DFT results

compound & space group & case & experimental value & functional & remark & result \\
\hline
tetragonal Ti2Ru3Ni2Al3 & P4mm & - & - & DFT (PBEsol) & - & near-Fermi-level density of states (DOS, window half-width ≈ 0.2 eV) 0.377 states/eV per atom \\
tetragonal Zr5WZn2 & I4/mmm & - & - & HSE03+SOC & - & near-Fermi-level density of states (DOS, window half-width ≈ 0.2 eV) 0.975 states/eV per atom \\
rhombohedral WC2 & R-3m & on the lattice of WB2 & - & r2SCAN meta-GGA & - & near-Fermi-level density of states (DOS, window half-width ≈ 0.2 eV) 0.324 states/eV per atom; ⟨vF⟩ 7.743 10⁵ m/s \\
NiAs-type NbS & P63/mmc & +3% uniaxial strain along [1-100], other dimensions held & - & HSE12 & - & near-Fermi-level density of states (DOS, window half-width ≈ 0.2 eV) 0.482 states/eV per atom; ⟨vF⟩ 7.385 10⁵ m/s; elastic strain energy 11.76 meV atom⁻¹; uniaxial stress (+ tensile, − compressive) 8.182 GPa \\
PrAgAl3 & I4mm & - & - & DFT (PBEsol) & - & near-Fermi-level density of states (DOS, window half-width ≈ 0.2 eV) 1.782 states/eV per atom; spin polarization near EF 81.88 %; maximum local spin moment 2.092 Bohr magnetons \\
monoclinic Ag2BiTlSe4 & C2/m & - & - & DFT (PBEsol) & - & near-Fermi-level density of states (DOS, window half-width ≈ 0.2 eV) 0.402 states/eV per atom \\
trigonal NbTiMoS6 & P3m1 & +2% biaxial strain in the (0001) plane, other dimensions held & - & vdW-DF-C09 & doubtful: the average over energy may be far from the value at the Fermi level itself, and can even change the other way & near-Fermi-level density of states (DOS, window half-width ≈ 0.2 eV) 0.505 states/eV per atom \\
rhombohedral Ni3Te4 & R-3m & at 10 GPa & - & DFT (PBEsol) & - & near-Fermi-level density of states (DOS, window half-width ≈ 0.2 eV) 0.628 states/eV per atom \\
tetragonal Ba2FeTaO6 & P4/mmm & on the lattice of Sr2FeTaO6 & - & TPSS & - & near-Fermi-level density of states (DOS, window half-width ≈ 0.2 eV) 0.243 states/eV per atom; spin polarization near EF -47.52 %; maximum local spin moment 3.333 Bohr magnetons \\
orthorhombic PdNi2AgIn2 & Cmmm & - & - & PBEsol+SOC & - & near-Fermi-level density of states (DOS, window half-width ≈ 0.2 eV) 0.602 states/eV per atom \\
Sc4Pd3In & R-3m & - & - & OFR2 & - & near-Fermi-level density of states (DOS, window half-width ≈ 0.2 eV) 0.582 states/eV per atom \\
trigonal Cs2LiVI6 & P-3m1 & +1% uniaxial strain along [0001] & - & MS0 & - & near-Fermi-level density of states (DOS, window half-width ≈ 0.2 eV) 0.509 states/eV per atom; spin polarization near EF 99.96 %; maximum local spin moment 2.027 Bohr magnetons \\
Heusler MnRu2Sb & - & - & ordered moment = 4.4 μB (for Mn, neutron diffraction) & HSE06 hybrid DFT & - & near-Fermi-level density of states (DOS, window half-width ≈ 0.2 eV) 0.321 states/eV per atom; spin polarization near EF 63.89 %; maximum local spin moment 4.154 Bohr magnetons \\
orthorhombic PtPd & Pmmn & - & - & PBEsol+SOC & - & near-Fermi-level density of states (DOS, window half-width ≈ 0.2 eV) 1.713 states/eV per atom \\
hexagonal BaHgGe & P63/mmc & on the lattice of BaHgSn & - & r2SCAN meta-GGA & doubtful & near-Fermi-level density of states (DOS, window half-width ≈ 0.2 eV) 0.065 states/eV per atom \\
TiFe2CoNi & P4mm & on the lattice of MnFe2CoNi & - & HSE06 hybrid DFT & - & near-Fermi-level density of states (DOS, window half-width ≈ 0.2 eV) 0.386 states/eV per atom; spin polarization near EF -25.76 %; maximum local spin moment 3.097 Bohr magnetons \\
hexagonal V2In2C & P63/mmc & - & - & DFT (PBEsol) & - & near-Fermi-level density of states (DOS, window half-width ≈ 0.2 eV) 0.604 states/eV per atom \\
tetragonal FeAgO4 & I-4 & +1.6% biaxial strain in the (100) plane & - & DFT (PBEsol) & - & near-Fermi-level density of states (DOS, window half-width ≈ 0.2 eV) 0.567 states/eV per atom; spin polarization near EF 81.58 %; maximum local spin moment 0.711 Bohr magnetons; elastic strain energy 1.236 meV atom⁻¹; average in-plane normal stress (+ tensile, − compressive) 0.790 GPa \\
hexagonal ordered TiP0.5Sb0.5 & P63/mmc & - & - & DFT-LDA & - & near-Fermi-level density of states (DOS, window half-width ≈ 0.2 eV) 0.331 states/eV per atom \\
PdPb & Cmcm & - & - & DFT (PBEsol) & - & near-Fermi-level density of states (DOS, window half-width ≈ 0.2 eV) 0.509 states/eV per atom; ⟨vF⟩ 8.175 10⁵ m/s; G_VRH 25.67 GPa; modulus of elasticity (Hill average) 70.89 GPa; elastic stiffness c11 116.2 GPa; elastic stiffness c12 91.12 GPa \\
Ta2Si2CGe3 & Cmm2 & - & - & DFT (PBEsol) & - & near-Fermi-level density of states (DOS, window half-width ≈ 0.2 eV) 0.594 states/eV per atom \\
Ti2TaAl3 & Cmmm & - & - & LAK & - & near-Fermi-level density of states (DOS, window half-width ≈ 0.2 eV) 0.570 states/eV per atom \\
tetragonal WRh4 & I4/m & - & - & DFT (PBEsol) & - & near-Fermi-level density of states (DOS, window half-width ≈ 0.2 eV) 1.184 states/eV per atom \\
monoclinic AgGeBi2Te4 & P2/m & at 2 GPa & - & r2SCAN meta-GGA & - & near-Fermi-level density of states (DOS, window half-width ≈ 0.2 eV) 0.554 states/eV per atom \\